Computed values

LAU-framework SiO$_{2}$ with 6 bridging S atoms was studied in PBE perturbation theory, where its refractive index equals 1.564.
SrPbSnF$_{6}$ [Aem2, orthorhombic] was studied in PET-MAD corrected by r²SCAN+rVV10, by classical dynamics, where its log₁₀ D*_F (800 K, perfect crystal, MD with DFT-corrected potential, value or upper limit) equals -5.30 cm²/s and its log₁₀ of the 800 K F ionic conductivity σ (defect-free lattice, may be an upper limit) equals 0.09 log₁₀ of S/cm.
germanium containing 10^15.5 Ga atoms/cm³ and 10^16 Sb atoms/cm³, heat-treated at 300 °C following growth in a 10^−1 bar hydrogen ambient at 900 °C was studied in VASP (PBEsol with hybrid band edges) (remark: in holes, at the solubility limit), where its base-10 logarithm of the doping limit per cm³ equals 20.67.
Pr$_{4}$Zn$_{2}$P$_{2}$O$_{5}$ [R-3m, rhombohedral] (U: 5, valence: 3) was studied in r²SCAN+U, with Pr³⁺ and U = 5 eV, where its top of the occupied 4f states (r2SCAN+U) equals -3.8 eV and its position of the lowest unoccupied 4f level (r2SCAN+U) equals 1.9 eV.
the negatively charged NV defect in cubic SiC with two germanium atoms in cap positions and carbon in the back position at a strain of (−2%, −2%, −0.5%) was studied in VASP (PBE, k-mesh), where its zero-phonon line energy equals 0.9641 eV, its τ$_{rad}$ equals 110 ns and its Stark dipole (z component) equals 1.30 D.
Within r²SCAN, KTlF$_{4}$ [P4/mmm, tetragonal] is found to have a magnetization M of 0.00 μB/atom.
Within NEVPT2, BaMg$_{2}$(SO$_{4}$)$_{3}$ [R-3c, rhombohedral] is found to have a Ni²⁺ ³A_2 → ³T_2 transition energy of 0.78 eV, an E(³T_1(F)) of Ni²⁺ of 1.34 eV and a Ni(II) ³T1(P) d–d band energy of 3.05 eV.
Within r²SCAN+rVV10, PtW6Mo12Se36 [P3m1] is found to have a calculated lowest direct bandgap of 1.06 eV.
Within our DFT code (r²SCAN), WS2 with 20% MoS2, doped with 10^20.56 cm⁻³ Ta, grown at 1100 °C with anion share 0.6 and 10^−4 bar of hydrogen, annealed at 675 °C (remark: hydrogen from H2 or its compound with the anion, whichever gives it the lower chemical potential) is found to have a log10 hole carrier concentration (cm-3) of 20.56 and a dopant supersaturation of -0.203 eV.
HfNF [Pbcm, orthorhombic] was studied in r²SCAN, where its cell volume per atom equals 12.5 Å3/atom.
Within HSE, HgZnGeS$_{4}$ [I-4, tetragonal] is found to have a calculated lowest direct bandgap of 2.49 eV.
Th$_{2}$Au [I4/mcm, tetragonal] was studied in GGA-PBE, where its enthalpy of formation equals -0.43 eV atom⁻¹.
a Σ5(310) Au bicrystal with Y at the boundary was studied in VASP (PBEsol), where its grain boundary energy equals -0.218 J/m^2, its work of separation equals 2.40 J/m^2, its solute segregation energy equals -1.25 eV per solute and its segregation energy of the least strongly bound solute atom equals -1.25 eV.
Within VASP (PBEsol with hybrid band edges), Zn-doped CuGaSe$_{2}$ (10^18.5 cm⁻³) grown at 550 °C with an anion share of 1 and a Cu share of 1 (remark: a lower limit) is found to have a base-10 logarithm of the equilibrium solubility in cm⁻³ of 21.50.
Within r²SCAN, PbMgI$_{4}$ [P2/m, monoclinic] is found to have an ε$_{∞}$ (r2SCAN) of 4.83.
Within r²SCAN, LiGaO2 [I41/amd] is found to have an ε$_{∞}$ (r2SCAN) of 3.68. As measured, LiGaO2 (Pna21) has an electronic permittivity of 3.027 (along a, ellipsometry).
Within B3LYP-D3(BJ), (C2H5)3SnN(CH3)2 (T = 120 °C) is found to have a transition-state (TS) energy for the reaction on oxide of -0.62 eV and a ΔE of reaction on oxide of -0.79 eV.
Within r²SCAN, PbZnF$_{6}$ [R-3, rhombohedral] is found to have a (∂E$_{g}$/∂T)_V at T ≈ 300 K (fixed cell, r²SCAN phonons) of -1.497 meV/K.
Within r²SCAN, BaPdAs [P63/mmc] is found to have an enthalpy of formation of -1.07 eV atom⁻¹.
Within r²SCAN+rVV10, the (10-10) surface of KCoS2 [P-3m1] (no spin) is found to have a surface energy σ of 0.52 J/m^2.
Y2O2(SeO3) [P21/m] was studied in r²SCAN+rVV10, where its calculated density equals 4.69 g/cc and its cohesion energy equals 6.04 eV atom⁻¹.
BaYSi$_{4}$N$_{7}$ [P6$_{3}$mc, hexagonal] was studied in r²SCAN, where its calculated density equals 4.62 g/cc, its E$_{hull}$ (compound itself excluded from the hull) equals -16 meV/atom and its cohesion energy equals 5.96 eV atom⁻¹. Experimentally, it has a density of 4.634 g/cm³ (powder, from X-ray cell).
Within r²SCANh, RbNaMg$_{2}$H$_{6}$ [P4/mmm, tetragonal] is found to have a cell volume per atom of 12.5 Å3/atom.
The (10-10) surface of CeB2 [P6/mmm] was studied in GGA-PBE, where its surface energy σ equals 1.86 J/m^2.
Hf$_{3}$Rh$_{4}$Cd$_{2}$ [I4/mmm, tetragonal] was studied in r²SCAN+rVV10, where its enthalpy of formation equals -0.74 eV atom⁻¹.
Y$_{2}$O$_{2}$Te [I4/mmm, tetragonal] was studied in a search for surface states (r²SCAN), where its calculated energy range of the band gap covered by surface states equals 0.07 eV, its calculated extension of filled surface states into the gap from the valence band edge equals 0.00 eV and its calculated energy depth to which empty surface states extend into the bandgap equals 0.07 eV.
Within r²SCAN, Pt7AuO16 [C2/m] is found to have a cell volume per atom of 10.8 Å3/atom.
Sr$_{2}$Pd$_{6}$Tl [C2/m, monoclinic] was studied in r²SCAN, where its cell volume per atom equals 20.5 Å3/atom.
CdCo$_{2}$O$_{4}$ [Fd-3m, cubic] was studied in r²SCAN, where its enthalpy of formation equals -1.32 eV atom⁻¹.
Within PBE perturbation theory for the electronic part and Born charges, with r²SCAN-D4 force constants, ZSM-22-type SiO$_{2}$ (TON) with 10 CF$_{2}$ linkages is found to have a static dielectric constant of 3.85.
Al$_{2}$TeSe [P3m1, trigonal] was studied in rev-vdW-DF2, where its calculated density equals 3.85 g/cc and its E$_{hull}$ (compound itself excluded from the hull) equals 28 meV/atom.
Within GGA-PBEsol, a 3-fold coordinated fluorine atom in a 3 nm HfO$_{2}$ dielectric (1.6 nm SiO$_{2}$ underlayer, +0.2 V dipole) is found to have an equivalent oxide thickness t$_{eq}$ of 2.28 nm.